Computed values

[DFT-r2SCAN] K4Ge(P2S6)2 in C2/c: high-frequency dielectric constant ε∞ = 4.17
[optB86b-vdW] Sb₂OS₂ in P2₁/m, monoclinic: cell volume per atom = 20.8 Å^3/atom [experiment: Sb2OS2 (P-1): volume = 22.01 Å³/atom (diffraction)]
[DFT-r2SCAN] LiPSe₂ in Pm, monoclinic: density = 3.91 g/cc, cohesive energy Ec = 3.08 eV per atom
[DFT-r2SCAN] tungsten tin boride W₄SnB₂ in I4/mcm, tetragonal: density = 13.92 g/cc, energy relative to competing phases = 624 meV/atom, cohesive energy Ec = 6.39 eV per atom, DOS(EF) = 0.51 per eV per atom
[a fit to the RPA's screening (on r2SCAN's bands)] mercury aluminum sulfide HgAlS₂ in C2/m, monoclinic: inverse screening length μ = 1.22 Å⁻¹
[isotropic Eliashberg theory in PBEsol] intermetallic KHg₂In₂ in I4/mmm, tetragonal: superconducting transition temperature from isotropic Eliashberg theory = 1.8 K
[phonons alone in PBEsol, at 300 K] Li4IrPt3 in P-6m2: electron MFP at 300 K = 17.4 nm
[DFT-r2SCAN] intermetallic CeNiGa in P-62m, hexagonal: E_f = -0.60 eV per atom
[r2SCAN with spin-orbit coupling] intermetallic KLi₃Bi₂ in P6₃/mmc, hexagonal: energy gap at the r²SCAN level with spin–orbit interaction = 0.00 eV
[r2SCAN, of the electrons alone, at long wavelengths] thallium thorium tin telluride Tl₂ThSnTe₄ in C2/m, monoclinic: birefringence Δn = 0.175, n = 3.468
[DFT-r2SCAN] Na₂GeTeO₆ in R3, rhombohedral: calculated energy gap = 3.81 eV
[DFT-r2SCAN] Mg₂ScSbO₆ in R3, rhombohedral: orientation-averaged dn/dp = -0.97 10⁻³ per GPa, highest photoelastic stress coefficient = 3.65 per TPa, maximum M2 (longitudinal acoustic mode) = 0.61 10⁻¹⁵ s³/kg, largest Brillouin scattering figure of merit n⁷p²/ρv = 5.4 10⁻⁹ m² s/kg
[DFT-PBEsol] TaC in P63/mmc: resistivity of a square wire of width 8 nm at 300 K = 36.9 micro-ohm cm
[DFT-r2SCAN] intermetallic Li₂Mg₂In in R3m, rhombohedral: net spin moment = 0.00 μB/atom
[anisotropic Eliashberg theory in PBEsol] intermetallic AgGa in R-3m, rhombohedral: anisotropic Eliashberg Tc = 2.6 K
[a calculation of effective masses (r2SCAN on HSE06's structure, without spin-orbit coupling)] YInO3 in R-3: mean hole effective mass mh* = 2.42 m_0, DOS effective mass of electrons mde = 0.40 m_0, minimum directional electron effective mass = 0.40 m_0, maximum directional electron effective mass = 0.41 m_0, energy of the next band above the CBM at the same k-point, relative to the CBM = 2.45 eV, density of states effective mass of holes mdh = 12.66 m_0
[r2SCAN+U] ZnFe2GeO6 in R3: E_f = -1.75 eV per atom
[DFT-HSE06] scandium aluminum oxide ScAlO₃ in R-3, rhombohedral: calculated energy gap = 6.37 eV
[DFT-r2SCAN] KCa3(CO3)2F3 in P321: density = 2.79 g/cc, cohesive energy Ec = 5.55 eV per atom
[DFT-r2SCAN] calcium copper phosphide CaCuP in P6₃/mmc, hexagonal: density = 4.07 g/cc, energy relative to competing phases = -133 meV/atom, cohesive energy Ec = 4.13 eV per atom, DOS(EF) = 0.03 per eV per atom
[r2SCAN+rVV10] double perovskite Cs₂NaScCl₆ in Fm-3m, cubic: calculated EP at the smallest direct gap = 0.00 eV
[DFT-r2SCAN] lanthanum nickel rhodium boride LaNiRh₂B₂ in Cmmm, orthorhombic: cell volume per atom = 12.9 Å^3/atom
[r2SCAN with independent particles and r2SCAN's gap, at long wavelengths] cesium lutetium fluoride CsLuF₄ in P2₁/c, monoclinic, gap: own, wavelength: 589, thickness: 500: independent-particle refractive index in the long-wavelength limit = 1.52, long-wavelength birefringence in the independent-particle approximation = 0.016
[DFT-r2SCAN] Na₄Be₄AsP₃ in P-6m2, hexagonal, temperature: 300: phonon thermal conductivity κph in the direction where it is highest, from the Boltzmann equation with r2SCAN at 300 K = 15.21 W m⁻¹ K⁻¹, lattice contribution to the thermal conductivity at 300 K (directional average, single isotope per element, r2SCAN + BTE) = 10.73 W m⁻¹ K⁻¹, proportion of heat-carrying phonon scattering due to four-phonon interactions in an r2SCAN BTE calculation at 300 K = 22 %, mean free path above which phonons carry half of the heat at 300 K (Boltzmann transport, r²SCAN) = 17.0 nm
[DFT-r2SCAN] thorium germanide ThGe in Cmcm, orthorhombic: E_f = -0.80 eV per atom
[r2SCAN+rVV10] LiClF2 in C2: orientation-averaged dn/dp = 33.09 10⁻³ per GPa, highest photoelastic stress coefficient = 45.2 per TPa, maximum M2 (longitudinal acoustic mode) = 42.78 10⁻¹⁵ s³/kg, largest Brillouin scattering figure of merit n⁷p²/ρv = 813 10⁻⁹ m² s/kg
[r2SCAN+rVV10] thallium copper iodide TlCuI₂ in I-4m2, tetragonal: E_f = -0.43 eV per atom
[isotropic Eliashberg theory in PBEsol] intermetallic LaPd₂Ga₃ in P6/mmm, hexagonal: superconducting transition temperature from isotropic Eliashberg theory = 1.2 K
[DFT-PBE] potassium copper sulfide KCu₃S₂ in C2/m, monoclinic: net spin moment = 0.00 μB/atom
[r2SCAN+rVV10] KH₂SI in Pmma, orthorhombic: average electron effective mass = 0.44 m_0
[r2SCAN, from the optical spectrum] lithium thallium germanide Li₂TlGe in Fm-3m, cubic: free-carrier plasma energy = 7.79 eV
[DFT-r2SCAN] potassium lithium niobium oxide K₄LiNb₃O₁₀ in Cm, monoclinic: calculated energy gap = 3.36 eV